First-principles data

formula, space group, case, experiment, theory, remark, result
tetragonal Sc₂Ag₃, "I4/mmm, #139", -, -, r2SCAN, -, cell parameter a 3.504 Å; lattice constant c 15.60 Å
tetragonal Y₂TeSe, "P4mm, #99", -, -, PBEsol, -, cell parameter a 4.088 Å; lattice constant c 6.124 Å; theoretical density 6.237 g/cc; mean distance to the closest neighbouring atom 2.905 Å; separation of the closest pair of atoms 2.865 Å
tetragonal NpRh₂Ge₂, "I4/mmm, #139", -, -, PBEsol, -, cell parameter a 4.048 Å; lattice constant c 10.43 Å
rhombohedral LiF₂H, "R3̄m, #166", -, "a = 3.003, c = 13.186 Å (CsCl2I type)", r2SCAN, -, cell parameter a 2.939 Å; lattice constant c 13.11 Å
rhombohedral BiSbSe₂Te, "R3m, #160", -, "a = 4.16, c = 29.41 Å (powder XRD of crushed crystals)", r2SCAN+D3(BJ), -, cell parameter a 4.174 Å; lattice constant c 29.61 Å; theoretical density 6.873 g/cc; mean distance to the closest neighbouring atom 2.900 Å; mean layer spacing 9.870 Å
alpha-FeSi₂, -, "Si-site Ir, site fraction 1/16", -, r2SCAN, -, cell parameter a 2.675 Å; lattice constant c 5.193 Å; avg. dopant–NN distance (5 neighbors) 2.492 Å; ΔV_atom/V_atom 1.365 %
monoclinic PtCo₂Cu₂Al₅, "C2/m, #12", -, -, r2SCAN, -, cell parameter a 11.95 Å; cell length b 4.000 Å; lattice constant c 6.664 Å; theoretical density 7.082 g/cc; mean distance to the closest neighbouring atom 2.435 Å; lattice angle β of the conventional cell 122.2 degrees
orthorhombic Sr₂NiSi₃, "Pmm2, #25", "Ni-site Cu, site fraction 1/4", -, r2SCAN, -, cell parameter a 3.965 Å; cell length b 4.711 Å; lattice constant c 7.155 Å; avg. dopant–NN distance (3 neighbors) 2.335 Å; ΔV_atom/V_atom 0.471 %
orthorhombic Zn₂SnO₄, "Cmmm, #65", "O-site S (3-fold site), site fraction 1/16", -, r2SCAN, -, cell parameter a 5.723 Å; cell length b 9.101 Å; lattice constant c 3.250 Å; avg. dopant–NN distance (3 neighbors) 2.243 Å; ΔV_atom/V_atom 2.810 %
rhombohedral Ge₁₄SbSe₂₀, "R3̄, #148", -, -, rVV10, -, cell parameter a 10.13 Å; lattice constant c 28.14 Å
tetragonal Ta₂W₃TiC₆, "P4mm, #99", -, -, r2SCAN, -, cell parameter a 3.105 Å; lattice constant c 13.16 Å
trigonal TiTaN, "P3m1, #156", "Ti-site Zr, doped with 16.7% zirconium", -, r2SCAN, -, cell parameter a 3.050 Å; lattice constant c 4.880 Å; avg. dopant–NN distance (3 neighbors) 2.212 Å; ΔV_atom/V_atom 2.510 %
trigonal GeSi₅C₅Sn, "P3, #143", "Si-site Al (site 1 of 3), site fraction 1/15", -, r2SCAN, -, cell parameter a 5.683 Å; lattice constant c 5.446 Å; avg. dopant–NN distance (3 neighbors) 2.003 Å; ΔV_atom/V_atom 0.679 %
orthorhombic BaCa₂Au₂, "Cmc2₁, #36", "Ba-site La, site fraction 1/6", -, r2SCAN, -, cell parameter a 4.315 Å; cell length b 14.78 Å; lattice constant c 9.796 Å; avg. dopant–NN distance (18 neighbors) 3.926 Å; ΔV_atom/V_atom -1.436 %
tetragonal Co₂CuSi₂, "P4/mbm, #127", "Si-site Sn, site fraction 1/12", -, r2SCAN, -, cell parameter a 6.616 Å; lattice constant c 2.600 Å; avg. dopant–NN distance (11 neighbors) 2.565 Å; ΔV_atom/V_atom 3.267 %
orthorhombic CaO₃, "Aea2, #41", -, -, HSE06, -, cell parameter a 5.788 Å; cell length b 6.053 Å; lattice constant c 5.611 Å; theoretical density 2.976 g/cc; mean distance to the closest neighbouring atom 1.670 Å; mean Ca–neighbor distance (12 nearest neighbors) 2.659 Å
Sb3Te4, Cmmm, -, -, r2SCAN, "doubtful: the k-mesh, or the interpolation on it, may be too coarse", cell parameter a 8.890 Å; lattice constant c 4.355 Å
tetragonal La₂Pd₅Si₂, "P4/mmm, #123", -, -, r2SCAN, -, cell parameter a 4.321 Å; lattice constant c 8.923 Å
monoclinic Ca₂Nb₂O₇, "C2/m, #12", "Ca-site Bi, site fraction 1/6", -, r2SCAN, -, cell parameter a 6.745 Å; cell length b 9.726 Å; lattice constant c 5.507 Å; avg. dopant–NN distance (6 neighbors) 2.373 Å; ΔV_atom/V_atom 0.828 %
tetragonal Ti₄TaAl₅, "P4/mmm, #123", -, -, r2SCAN, -, cell parameter a 2.814 Å; lattice constant c 20.39 Å; theoretical density 5.218 g/cc; mean distance to the closest neighbouring atom 2.814 Å; separation of the closest pair of atoms 2.814 Å
Fe2B2O5, P-1, "Ge substituting for B (site 1 of 2), 1 in 8", -, PBEsol, -, cell parameter a 3.058 Å; cell length b 6.355 Å; lattice constant c 9.343 Å; avg. dopant–NN distance (3 neighbors) 1.807 Å; ΔV_atom/V_atom 3.694 %
Ti3AlC, Pm-3m, "As substituting for Al, 14.3% As", -, r2SCAN, -, cell parameter a 4.161 Å; avg. dopant–NN distance (12 neighbors) 2.916 Å; ΔV_atom/V_atom -0.430 %
VMo, Pm-3m, "Nb substituting for V, 1 in 16", -, r2SCAN, -, cell parameter a 3.068 Å; avg. dopant–NN distance (8 neighbors) 2.693 Å; ΔV_atom/V_atom 1.088 %
monoclinic Hf₃ZrO₈, "Pm, #6", "O-site N (site 2 of 8), site fraction 1/16", -, r2SCAN, -, cell parameter a 5.587 Å; cell length b 3.301 Å; lattice constant c 6.514 Å; avg. dopant–NN distance (3 neighbors) 2.325 Å; ΔV_atom/V_atom 0.541 %
cubic Cs₂NaVCl₆, "Fm3̄m, #225", "Cl-site Te, doped with 8.33% tellurium", -, r2SCAN, -, cell parameter a 10.49 Å; mean nearest-neighbor distance dNN of the dopant site 2.481 Å; ΔV_atom/V_atom 4.197 %
La3Te2S, P-3m1, -, -, r2SCAN, -, cell parameter a 4.401 Å; lattice constant c 11.14 Å; theoretical density 6.254 g/cc; mean distance to the closest neighbouring atom 3.101 Å; separation of the closest pair of atoms 2.971 Å
tetragonal TiAlN₂, "I4̄2d, #122", -, -, r2SCAN, -, cell parameter a 4.517 Å; lattice constant c 8.858 Å
MgGa5AlN2P5, P1, middle pair, -, r2SCAN, -, cell parameter a 6.314 Å; cell length b 7.237 Å; lattice constant c 11.88 Å; d_min(Mg–Mg) 4.247 Å
delafossite AgAlO₂, "R3̄m, #166", -, "a = 2.887, c = 18.316 Å (3-layer polytype, powder XRD)", r2SCAN, -, cell parameter a 2.879 Å; lattice constant c 18.38 Å; theoretical density 6.299 g/cc; mean distance to the closest neighbouring atom 1.965 Å; mean Al–neighbor distance (6 nearest neighbors) 1.917 Å
cubic NbNi₃Se₄, "P4̄3m, #215", "Ni-site Pt, site fraction 1/12", -, r2SCAN, -, cell parameter a 5.539 Å; avg. dopant–NN distance (4 neighbors) 2.537 Å; ΔV_atom/V_atom 1.139 %
tetragonal Pd₅Se₈, "I4̄m2, #119", -, -, r2SCAN, -, cell parameter a 7.418 Å; lattice constant c 10.49 Å
CoPtNi2Al4, I4/mmm, "Si substituting for Al, 1 in 16", -, PBEsol, -, cell parameter a 5.876 Å; lattice constant c 5.717 Å; avg. dopant–NN distance (8 neighbors) 2.456 Å; ΔV_atom/V_atom -0.465 %